Experiment gives Ag2PbO2 (C2/c) b = 8.704 Å (crystal structure refinement, on the paper's own axes). Calculations on Ag2PbO2 (silver plumbite) [C2/c] with r²SCAN yield an a of 8.671 Å, a b lattice parameter of 8.898 Å, a cell length c of 6.089 Å, a volumetric mass density of 8.546 g/cm³, an avg. NN distance rNN of 2.124 Å and a lattice angle β of the conventional cell of 131.2 deg.

With r²SCAN, we obtain for Th2MnN3 [C2/m] a net magnetic moment μ of 0.0 μ_B/atom.

With MACE-MPA-0 (machine-learned potential), we obtain for Zn4P2S [P4/mmm] a frequency of the lowest Γ-point optical mode (negative values denote imaginary frequencies) of 20.50 cm^-1.

Calculations on NaPb2O6I [Fm-3m] with GGA-PBEsol (remark: doubtful) yield a reciprocal of the direction-averaged inverse hole effective mass of 1.826 m0.

Calculations on In3AlPAs3 [R3m] (biaxial ε∥ = +0.75%, (0001) plane) with LDA yield an a of 4.194 Å, a cell length c of 40.60 Å, a volumetric mass density of 5.052 g/cm³, an avg. NN distance rNN of 2.522 Å, a shortest center-to-vertex distance in the P coordination polyhedron of 2.524 Å and a maximum first-shell bond length around phosphorus of 2.551 Å.

With SevenNet-l3i5+D3(BJ) (machine-learned potential), we obtain for Li2NbOF5 [P3_1] a formation enthalpy of -3.0 eV per atom.

As measured, unstrained NbP (tetragonal, I41md) has a density of 6.5 g/cm³ (298 K). As measured, unstrained NbP (β, NbAs type, I41md) has a = 3.334, c = 11.378 Å. Calculations on NbP (niobium monophosphide) [I4_1md] (biaxial ε∥ = +1%, (001) plane) with GGA-PBEsol yield an a of 3.354 Å, a cell length c of 11.20 Å, a volumetric mass density of 6.534 g/cm³, an avg. NN distance rNN of 2.526 Å, a shortest center-to-vertex distance in the Nb coordination polyhedron of 2.526 Å and a maximum first-shell bond length around niobium of 2.540 Å.

With r²SCAN, we obtain for CoAl3 [R-3m] a DOS within ~0.2 eV of EF of 0.360 states/eV per atom, an average Fermi velocity of 6.506 10⁵ m/s, an electron spin polarization in an energy window around EF of -34.01 % and a maximum site-projected spin moment of 0.993 Bohr magnetons.

With PET-OMat-S (machine-learned potential), we obtain for Hf3VWC5 [R3m] a volume per atom of 11 Å^3/atom.

In experiments on SiC (P63mc), the formation enthalpy is -65.2 kJ/mol (6H, 298 K). Calculations on 6H-carborundum with WC (remark: doubtful: it includes the strain energy of another functional's geometry) yield a formation enthalpy of -0.3 eV per atom.

With rev-vdW-DF2, we obtain for Al3P2As [I-4m2] a frequency of the lowest Γ-point optical mode (negative values denote imaginary frequencies) of 105.7 cm^-1.

With GGA-PBE, we obtain for SnSiC2 [P-4m2] (+3% biaxial strain in the (110) plane) a frequency of the lowest Γ-point optical mode (negative values denote imaginary frequencies) of 229.5 cm^-1.

In experiments on C (Fd-3m), the smallest direct gap is 7.3 eV (diamond, Γ25'v to Γ15c). Calculations on C [Fd-3m] with GGA-PBEsol yield a calculated lowest direct bandgap of 5.572 eV.

With HSE, we obtain for B5P3As2 [R3m] a calculated lowest direct bandgap of 3.512 eV.

Calculations on Ta2GaC MAX phase [P63/mmc] (+1% uniaxial strain along [0001], other dimensions held) with GGA-PBEsol yield a DOS within ~0.2 eV of EF of 0.391 states/eV per atom.

With rev-vdW-DF2, we obtain for HgB2CSi [Pmn2_1] a volume per atom of 14 Å^3/atom.